Computed values

Within DFT (PBE), Ga [Cmce] (+3.6% biaxial strain in the (100) plane) (remark: without LO-TO splitting) is found to have a highest phonon wavenumber at q = 0 (without LO–TO splitting) of 210 1/cm. In the lab, unstrained Ga (Cmce) shows a highest zone-centre phonon of 246 cm⁻¹ (Raman scattering).
Within r2SCAN meta-GGA, cubic CaF₂ ((111) biaxial strain, ε_∥ = +1%, ε_⊥ = 0) is found to have a static k value of 7.7. Experiment gives unstrained CaF2 (Fm-3m) a static permittivity of 6.8 (at 100 kHz).
SnGeSi₄N₈ [Pm] (under biaxial strain of -1.5% in the (001) plane) was studied in HSE06@PBE, where its calculated electronic band gap equals 4.10 eV.
In5Al3P4As4 [Cm] was studied in SevenNet-l3i5+D3(BJ) (machine-learned potential), where its lowest zone-centre optic mode frequency (negative when imaginary) equals 47.65 1/cm.